First-principles data

Calculations on monoclinic S₅Se₂Sn₄Te (space group Pm) with PBE+D3(BJ) yield a density of 5.193 g/cm3, an average nearest-neighbor distance of 2.639 angstrom, a lattice constant a of 6.543 angstrom, a lattice parameter b of 3.719 angstrom, a c lattice constant of 12.10 angstrom and a cell angle beta (conventional cell) of 90.29 deg. Calculations on C14 Mg₂Sr with GGA-PBEsol yield a density of 2.478 g/cm3, an average nearest-neighbor distance of 3.321 angstrom, a lattice constant a of 6.442 angstrom, a c lattice constant of 10.16 angstrom and a mean interatomic distance between strontium and its 16 nearest neighbouring atoms of 3.776 angstrom. When Mg2Sr (P63/mmc) is measured, a = 6.484 Å. Calculations on monoclinic ordered Ta₀.₂₅Nb₀.₇₅P (space group C2) with GGA-PBEsol yield a density of 7.807 g/cm3, an average nearest-neighbor distance of 2.514 angstrom, a lattice constant a of 4.692 angstrom, a lattice parameter b of 11.28 angstrom, a c lattice constant of 4.692 angstrom and a cell angle beta (conventional cell) of 90.09 deg. With GGA-PBEsol, we obtain for cubic Ag₃Cl₄Li (space group Pm-3m) a density of 4.976 g/cm3, an average nearest-neighbor distance of 2.701 angstrom, a lattice constant a of 5.402 angstrom, a mean interatomic distance between lithium and its 6 nearest neighbouring atoms of 2.701 angstrom and a mean interatomic distance between silver and its 6 nearest neighbouring atoms of 2.701 angstrom. Calculations on cubic MgSe₈Y₄Zn (space group F-43m) with GGA-PBE yield a density of 4.589 g/cm3, an average nearest-neighbor distance of 2.652 angstrom, a lattice constant a of 11.60 angstrom, a mean interatomic distance between zinc and its 4 nearest neighbouring atoms of 2.546 angstrom and a mean interatomic distance between magnesium and its 4 nearest neighbouring atoms of 2.602 angstrom. With GGA-PBEsol, we obtain for orthorhombic O₃SeZn (space group Pnma) a density of 5.662 g/cm3, an average nearest-neighbor distance of 1.806 angstrom, a lattice constant a of 5.891 angstrom, a lattice parameter b of 7.597 angstrom, a c lattice constant of 5.042 angstrom and a mean interatomic distance between zinc and its 6 nearest neighbouring atoms of 2.141 angstrom. In the lab, it shows a = 5.921, b = 7.665, c = 5.038 Å (295 K, powder XRD, on the paper's own axes). In the lab, O3SeZn (α) shows a density of 3.94 g/cm³. Calculations on orthorhombic AlGa₃InN₈Y₃ (space group C222) with GGA-PBEsol yield a density of 6.459 g/cm3, an average nearest-neighbor distance of 2.066 angstrom, a lattice constant a of 6.602 angstrom, a lattice parameter b of 8.573 angstrom, a c lattice constant of 6.630 angstrom and a mean interatomic distance between indium and its 6 nearest neighbouring atoms of 2.328 angstrom. Calculations on monoclinic GeN₂OSi (space group Cc) with GGA-PBE yield a density of 3.653 g/cm3, an average nearest-neighbor distance of 1.707 angstrom, a lattice constant a of 9.212 angstrom, a lattice parameter b of 5.681 angstrom, a c lattice constant of 5.029 angstrom and a cell angle beta (conventional cell) of 90.70 deg. With GGA-PBEsol, we obtain for In4AlAs4Sb (space group I-4) a density of 5.363 g/cm3, an average nearest-neighbor distance of 2.571 angstrom, a lattice constant a of 9.611 angstrom, a c lattice constant of 6.086 angstrom and a mean interatomic distance between arsenic and its 4 nearest neighbouring atoms of 2.601 angstrom. Calculations on beta-quartz GeO2 (space group P6222) with GGA-PBEsol yield a density of 3.463 g/cm3, an average nearest-neighbor distance of 1.754 angstrom, a lattice constant a of 5.408 angstrom, a c lattice constant of 5.941 angstrom and a mean interatomic distance between germanium and its 4 nearest neighbouring atoms of 1.754 angstrom. Measurements on GeO2 (phase not stated) find a density of 4.228 g/cm³ (given as specific gravity). With r²SCAN, we obtain for PtCuTeS (space group I-4m2) a density of 9.505 g/cm3, an average nearest-neighbor distance of 2.500 angstrom, a lattice constant a of 5.295 angstrom, a c lattice constant of 10.43 angstrom, a mean interatomic distance between tellurium and its 6 nearest neighbouring atoms of 2.690 angstrom and a mean interatomic distance between sulfur and its 6 nearest neighbouring atoms of 2.584 angstrom. Calculations on monoclinic Al₂AsIn₈P₆Sb₃ (space group Pm) with DFT-LDA yield a density of 4.990 g/cm3, an average nearest-neighbor distance of 2.540 angstrom, a lattice constant a of 7.258 angstrom, a lattice parameter b of 4.231 angstrom, a c lattice constant of 17.48 angstrom and a cell angle beta (conventional cell) of 97.72 deg. Calculations on BiSbI6 (space group R-3) with PBE+D3(BJ) yield a density of 5.489 g/cm3, an average nearest-neighbor distance of 3.042 angstrom, a lattice constant a of 7.460 angstrom, a c lattice constant of 41.14 angstrom, a mean interatomic distance between bismuth and its 6 nearest neighbouring atoms of 3.093 angstrom and a mean interatomic distance between antimony and its 6 nearest neighbouring atoms of 3.038 angstrom. Calculations on HfZrTi2Ge2Si6 (space group C2) with r²SCAN yield a density of 6.016 g/cm3, an average nearest-neighbor distance of 2.608 angstrom, a lattice constant a of 8.804 angstrom, a lattice parameter b of 8.555 angstrom, a c lattice constant of 4.978 angstrom and a cell angle beta (conventional cell) of 90.00 deg. With GGA-PBE, we obtain for cubic GePd (space group P2₁3) a density of 9.193 g/cm3, an average nearest-neighbor distance of 2.663 angstrom, a lattice constant a of 5.058 angstrom and a mean interatomic distance between germanium and its 13 nearest neighbouring atoms of 2.907 angstrom. With GGA-PBE, we obtain for cubic Hg₂MnO₆Re (space group Fm-3m) (remark: not the ground state) a density of 9.907 g/cm3, an average nearest-neighbor distance of 2.100 angstrom, a lattice constant a of 7.910 angstrom, a mean interatomic distance between rhenium and its 6 nearest neighbouring atoms of 1.908 angstrom and a mean interatomic distance between manganese and its 6 nearest neighbouring atoms of 2.047 angstrom. Calculations on monoclinic Al₄N₆ScY (space group Pm) with r²SCAN yield a density of 4.255 g/cm3, an average nearest-neighbor distance of 1.966 angstrom, a lattice constant a of 5.397 angstrom, a lattice parameter b of 3.022 angstrom, a c lattice constant of 7.799 angstrom and a cell angle beta (conventional cell) of 91.10 deg. Calculations on ZnCdHg8S10 (space group C222) with GGA-PBE yield a density of 6.676 g/cm3, an average nearest-neighbor distance of 2.538 angstrom, a lattice constant a of 5.934 angstrom, a lattice parameter b of 29.71 angstrom, a c lattice constant of 5.934 angstrom and a mean interatomic distance between cadmium and its 4 nearest neighbouring atoms of 2.585 angstrom. Calculations on In2Ga3As2N3 (space group C2) with GGA-PBEsol yield a density of 6.218 g/cm3, an average nearest-neighbor distance of 2.102 angstrom, a lattice constant a of 11.37 angstrom, a lattice parameter b of 5.195 angstrom, a c lattice constant of 7.905 angstrom and a cell angle beta (conventional cell) of 133.8 deg. With GGA-PBEsol, we obtain for Sr4AlGaTa2O12 (space group P4/m) a density of 6.882 g/cm3, an average nearest-neighbor distance of 2.085 angstrom, a lattice constant a of 5.508 angstrom, a c lattice constant of 7.963 angstrom, a mean interatomic distance between gallium and its 6 nearest neighbouring atoms of 2.003 angstrom and a mean interatomic distance between aluminum and its 6 nearest neighbouring atoms of 1.941 angstrom. With GGA-PBEsol, we obtain for cubic AlB₃N₄ (space group P-43m) a density of 3.439 g/cm3, an average nearest-neighbor distance of 1.637 angstrom, a lattice constant a of 3.820 angstrom, a mean interatomic distance between boron and its 4 nearest neighbouring atoms of 1.617 angstrom and a mean interatomic distance between aluminum and its 4 nearest neighbouring atoms of 1.778 angstrom. Calculations on monoclinic Mg₆SSeTe₄ (space group C2/m) with GGA-PBEsol yield a density of 4.538 g/cm3, an average nearest-neighbor distance of 2.757 angstrom, a lattice constant a of 7.002 angstrom, a lattice parameter b of 12.18 angstrom, a c lattice constant of 6.998 angstrom and a cell angle beta (conventional cell) of 109.8 deg. With GGA-PBEsol, we obtain for rhombohedral Co₆PdPtSi₈ (space group R3) a density of 7.996 g/cm3, an average nearest-neighbor distance of 2.336 angstrom, a lattice constant a of 6.338 angstrom, a c lattice constant of 15.76 angstrom, a mean interatomic distance between platinum and its 13 nearest neighbouring atoms of 2.611 angstrom and a mean interatomic distance between palladium and its 13 nearest neighbouring atoms of 2.597 angstrom. Calculations on monoclinic Hf₂MnSb₂Ta₃ (space group Pm) with GGA-PBE yield a density of 13.20 g/cm3, an average nearest-neighbor distance of 2.709 angstrom, a lattice constant a of 5.218 angstrom, a lattice parameter b of 5.365 angstrom, a c lattice constant of 5.385 angstrom and a cell angle beta (conventional cell) of 90.15 deg.